DFT results

In the lab, Si3N4 (P31c) shows a formation enthalpy of -828.9 kJ/mol (α). According to RPBE, alpha-Si<sub>3</sub>N<sub>4</sub> (remark: doubtful: it includes the strain energy of another functional's geometry) has a formation energy from the elements of -0.99 eV per atom. At the GGA-PBEsol level, Al<sub>3</sub>PSb<sub>2</sub> [P3m1] shows a formation energy from the elements of -0.19 eV per atom. In experiments on Au (Fm-3m), the bulk modulus is 173 GPa (fcc). At the revTPSS level, Au [Fm-3m] shows a K<sub>0</sub> of 178 GPa. According to GGA-PBEsol, ordered Sn<sub>0.5</sub>Ge<sub>0.5</sub> [C2/m] (+1.5% (010) biaxial strain) has a unit-cell edge length a of 6.222 Å, a b-axis lattice constant of 5.548 Å, a c of 6.101 Å, a mass density of 6.874 g/cm^3, a mean nearest-neighbor separation of 2.738 Å and a minimum first-shell distance around Sn of 2.841 Å. Experimentally, Co (Fm-3m) has a density of 8.8 g/cm³ (fcc, 298 K) and a = 3.548 Å (β, fcc, in vacuo). At the GGA-PBE level, beta-Co (remark: doubtful) shows a mass density of 9.446 g/cm^3, a mean nearest-neighbor separation of 2.447 Å, a unit-cell edge length a of 3.460 Å and a mean distance d<sub>avg</sub> of the 12 nearest atoms from the Co site of 2.447 Å. At the GGA-PBEsol level, ZrGe<sub>3</sub>Si<sub>2</sub>N<sub>8</sub> [C2] (+1.5% (001) biaxial strain) shows an E(ε) − E(0) of 5.341 meV per atom and a ⟨σ<sub>∥</sub>⟩ (tension positive) of 5.076 GPa. In experiments on MoWS2Se2 (alloy, P63/mmc), the optical gap is 1.74 eV (nanostructure, UV-Vis absorbance). According to HSE, MoWS<sub>2</sub>Se<sub>2</sub> [Pm] (+1% (001) biaxial strain) (remark: doubtful: the step to a band edge, which was taken from another method's bands, may not hold here) has a calculated band-gap energy of 1.14 eV. At the LDA level, VTiO<sub>4</sub> [I-4m2] (uniaxial [001] strain of -3.6%) (remark: doubtful: the average over energy may be far from the value at the Fermi level itself, and can even change the other way) shows an average DOS within approximately ±0.2 eV of the Fermi level of 0.526 states/eV per atom and a spin polarization P close to the Fermi level of 88.44 %. At the GGA-PBEsol level, TiO2 [P6222] (+4.5% shear strain between [1-100] and [11-20]) shows an E(ε) − E(0) of 2.412 meV per atom and a τ of 0.875 GPa. At the rev-vdW-DF2 level, Sn<sub>2</sub>AsI [Pmc2<sub>1</sub>] (uniaxial [001] strain of -2.4%) shows an average DOS within approximately ±0.2 eV of the Fermi level of 0.215 states/eV per atom, an E(ε) − E(0) of 1.711 meV per atom and a uniaxial stress (tension positive) of -0.725 GPa. When Ga2MnO4 (Fd-3m) is measured, the ordered moment is 3.6 μB (spinel, for Mn, Mn2+ on tetrahedral A sites, neutron diffraction). According to revPBE, spinel Ga<sub>2</sub>MnO<sub>4</sub> has a largest local magnetic moment (spin contribution) of 4.464 μB. According to GGA-PBEsol, ordered Hf<sub>0.75</sub>Zr<sub>0.25</sub> [Pmm2] (+1.2% (010) biaxial strain) has a lowest optical phonon frequency at Γ (imaginary shown as negative) of 62.18 cm⁻¹. At the GGA-PBEsol level, a sheet of VWS2Se2 (remark: doubtful) shows a work function of 5.76 eV. According to PET-MAD-S 1.6 (machine-learned potential), Cd2Ga3Al3 [P-4m2] has a volume per atom of 18.2 Å³/atom. Measurements on ZnO (P63mc) find a band gap of 3.35 eV (300 K). According to HSE06@PBE, wurtzite ZnO [P6<sub>3</sub>mc] has a calculated minimum direct energy gap of 2.559 eV. According to MACE-MPA-0+D3(BJ) (machine-learned potential), SnZnCdO<sub>4</sub> [Pmc2<sub>1</sub>] (remark: doubtful: it relaxed to a cell whose proportions differ from the given one's by over 8%) has a formation energy from the elements of -1.59 eV per atom.